| Crystal | Symmetry | Case | Theory | Result | expt. |
|---|---|---|---|---|---|
| Nb$_2$VSn | #40 | - | PET-MAD-S 1.6 (machine-learned potential) | bulk modulus 141 GPa | - |
| ordered Mg$_{0.25}$Zn$_{0.75}$S | #156 | at a (0001) biaxial strain of +1% | HSE06@PBE | computed largest energy gap near the Fermi level 3.520 eV; computed HOMO-LUMO gap 3.520 eV | Mg0.25Zn0.75S (alloy, P63mc): band gap 3.95 eV (film, 300 K, optical transmission) |
| hcp Ag | - | (0001)-oriented surface, 19.1 Å slab | r²SCAN | computed energy gap 0.00 eV | bulk Ag (phase not stated): band gap 0 eV (a metal, no gap) |
| Al5InP3As3 | Cm | (010) surface, 12.0 Å film | PBEsol | E$_{vac}$ − E$_{CBM}$ 4.42 eV | - |